Computed values

Q: What does GGA-PBE give for ordered Mg₀.₇₅Zn₀.₂₅O (Cmmm, no. 65) (+0.5% uniaxial strain along [100])?
A: The longest distance from Zn to its first shell of neighbours is 2.169 Å and the mean transverse strain is -0.114 %.

Task: estimate the GGA-PBE result for MgAgAs-type ScAuSn.
Answer: density 8.671 g/cm³, mean distance to the nearest neighbour 2.820 Å, lattice constant a 6.513 Å and mean distance from the Sc site to its 4 nearest neighbours 2.820 Å
Experiment gives it a = 6.422 Å (MgAgAs type, X-ray powder diffraction).

Task: estimate the GGA-PBE result for ordered Si₀.₅Ge₀.₃₇₅Sn₀.₁₂₅ (Cm, no. 8) (+2.4% uniaxial strain along [010]).
Answer: energy relative to the unstrained cell 4.999 meV/atom and uniaxial stress, positive in tension 2.832 GPa

Q: What does GGA-PBE give for stishovite (silica)?
A: The calculated smallest direct gap is 5.014 eV.
In experiments on it, the optical gap is 8.75 eV (single crystal, 290 K, optical absorption threshold).

Q: What does PET-OMat-S (machine-learned potential) give for GeSi₆C₇ (I-4m2, no. 119)?
A: The formation energy is -0.17 eV/atom.

Task: estimate the GGA-PBE result for Al3N2Sb (P3m1).
Answer: density of states within about 0.2 eV of the Fermi level 0.200 states/eV per atom

Q: What does GGA-PBE give for Be₅Hf (P6/mmm, no. 191)?
A: The volume is 10.2 Å³/atom.

Task: estimate the GGA-PBEsol result for TaW₂ (I4/mmm, no. 139).
Answer: density 18.69 g/cm³, mean distance to the nearest neighbour 2.744 Å, lattice constant a 3.185 Å, lattice constant c 9.610 Å and mean distance from the Ta site to its 8 nearest neighbours 2.784 Å

Q: What does SevenNet-l3i5 (machine-learned potential) give for iron (Fm-3m, no. 225)?
A: The bulk modulus is 123 GPa.
As measured, Fe (bcc, Im-3m) has a bulk modulus of 172 GPa.

Q: What does PBE+D3 give for Lu₂GaAlO₆ (R3, no. 146)?
A: The hole mass (harmonic mean over directions) is 2.342 m_e.

Task: estimate the MACE-MPA-0 (machine-learned potential) result for a free-standing 2D crystal of gallium selenide (+4% biaxial strain in its plane) (remark: without LO-TO splitting).
Answer: highest zone-center phonon 266 cm-1

Q: What does r²SCAN give for Ge₂V₃O₈ (P2₁/c, no. 14)?
A: The largest spin moment on one atom is 2.450 μB.

Q: What does PBE+U give for K2Fe2ZnO4 (C2/c)?
A: The formation energy is -1.56 eV/atom.

Q: What does GGA-PBE give for ordered Ta₀.₅Nb₀.₅C (P-6, no. 174)?
A: The volume is 12.2 Å³/atom.

Task: estimate the RPBE result for CoZnTe₂ (P-3m1, no. 164) (+1.5% uniaxial strain along [11-20]).
Answer: density of states within about 0.2 eV of the Fermi level 0.750 states/eV per atom, mean Fermi velocity 3.971 10⁵ m/s, energy relative to the unstrained cell 1.222 meV/atom and uniaxial stress, positive in tension 1.223 GPa

Task: estimate the GGA-PBEsol result for HfTi3O8 (Pmmm).
Answer: volume 10.9 Å³/atom

Q: What does PET-MAD-S 1.6 (machine-learned potential) give for TiVCo2Si2 (Pmn21) (-0.75% biaxial strain in the (001) plane)?
A: The energy relative to the unstrained cell is 1.427 meV/atom and the mean in-plane stress, positive in tension is -2.511 GPa.

Q: What does PET-OMat-S (machine-learned potential) give for HfWO5 (Pm) (+1% biaxial strain in the (100) plane)?
A: The energy relative to the unstrained cell is 2.044 meV/atom and the mean in-plane stress, positive in tension is 2.298 GPa.

Q: What does HSE06@PBE give for Na₂GeO₂ (P2₁2₁2₁, no. 19) (on the lattice of Na2SnO2)?
A: The calculated band gap is 3.44 eV.

Q: What does r²SCAN give for Ge₈SSe₄Te₃ (Pm, no. 6)?
A: The electron effective mass is 0.27 m_e.

Task: estimate the GGA-PBEsol result for InAl2AsSb2 (Cm).
Answer: volume 28.5 Å³/atom

Task: estimate the PET-OMAD-S (machine-learned potential) result for In4Ga2AsSb5 (P3m1).
Answer: lowest optical phonon at the zone centre (negative if imaginary) 23.45 cm⁻¹

Task: estimate the GGA-PBE result for BaNaAl8 (C2/m) (on the lattice of BaSrAl8).
Answer: mean distance to the nearest neighbour 2.819 Å and mean distance from the Na site to its 16 nearest neighbours 3.527 Å

Task: estimate the GGA-PBE result for Al₃PAs₂ (I-4m2, no. 119).
Answer: lattice constant a 4.001 Å, lattice constant c 16.95 Å, density 3.204 g/cm³ and mean distance to the nearest neighbour 2.439 Å